Simulation summary

When the (001) CoCrSi₂ surface (P2₁) (film 9.1 angstroms in thickness) is calculated with GGA-PBE, the work function is 3.92 eV.

When Ga₄As₃N (P4̄3m) is calculated with PET-MAD-S 1.6 (machine-learned potential), the speed of sound (shear waves, polycrystal) is 2.863 km/s and the elastic-constant Debye temperature T_D is 352.7 K.

We ran GGA-PBEsol on HfZr₂N₃ (I4/mmm) and found that its a-axis lattice constant is 3.206 Å and its c-axis lattice parameter is 13.60 Å.

We ran r2SCAN+D3(BJ) on a 2D slab of Ga₂TeSe (P6₃mc) (1L nanosheet) (remark: doubtful) and found that its m_e* is 0.17 m_0.

When the (112̄0) delafossite CuYO₂ surface (R3̄m) (film 7.0 angstroms in thickness) is calculated with r2SCAN+rVV10, the IP is 4.11 eV.

When the (001) rutile HfO₂ surface (film 8.0 angstroms in thickness) is calculated with WC, the IP is 5.19 eV.

We ran SevenNet-l3i5 (machine-learned potential) on neutral sulfur on the selenium site (SSe) (next to 3 Be and 1 Cd) in BeCd₃S₂Se₂ (P3m1) (32-atom cell, μ_i = μ_i(pure element)) and found that its formation energy E_f is 0.09 eV.

When neutral sulfur on the selenium site (SSe) in Ga₂SeS (P6̄m2) (32-atom simulation cell) is calculated with HSE06@PBE, the calculated maximum bandgap in the neighbourhood of the Fermi energy is 1.845 eV and the calculated energy of the lowest unoccupied state relative to the highest occupied state is 1.845 eV.

We ran PET-OMAD-S+D3(BJ) (machine-learned potential) on Na₆PbO₅ (I4mm) and found that its mean atomic volume is 13.4 Å³/atom. In the lab, it shows a volume of 13.72 Å³/atom (diffraction).

We ran rSCAN on MgSnSb₂ (R3m) and found that its density of electronic states g(E) within roughly 0.4 eV on either side of the Fermi level is 0.167 states/eV per atom.

We ran GGA-PBEsol on the (100) Mn₂AlB₂ MAB phase surface (film 8.6 angstroms in thickness) and found that its magnetization M is 0.54 μ_B/atom.

We ran GGA-PBEsol on N substituting for C in rock-salt ZrC (Fm-3m) (1 in 16) and found that its substitutional energy is -2.44 eV.

When SnPbZr₆O₈F₁₂ (F4̄3m) is calculated with SevenNet-0 (machine-learned potential), the modulus of rigidity (Hill average) is 62.66 GPa, the Young's modulus (Voigt–Reuss–Hill average) is 164.3 GPa, the highest Gamma-point phonon wavenumber of the calculated cell is 587.2 cm⁻¹, the mixing energy relative to PbZr₃O₄F₆ and SnZr₃O₄F₆ in the Fm3̄m structure is -2.757 meV/atom, the Poisson's ratio (Hill) is 0.311 and the longitudinal wave velocity of the polycrystalline aggregate is 6.157 km/s.

We ran GGA-PBE on a (100)-oriented film of WMoGe₂Si₂ (≈8-Å-thick layer with the outermost Ge substituted by Sn, indices in the ordered crystal's lattice basis) and found that its mean NN distance is 2.632 Å, its distance between the outermost atomic planes is 7.956 Å and its substituent–host nearest-neighbor distance in the film is 3.068 Å.

We ran r²SCAN on silicon replacing indium (SiIn) (next to 4 As) in In₂PAs (R3m) (with 6.25% silicon) and found that its a-axis lattice constant is 4.238 Å, its c-axis lattice parameter is 41.41 Å, its average of the 4 shortest interatomic distances from the doping site is 2.427 Å and its per-atom volume change ΔV/V_0 is -0.992 %.

We ran LDA on MgZn₂O₃ (C2/m) and found that its minimum nearest-neighbour distance is 2.085 Å.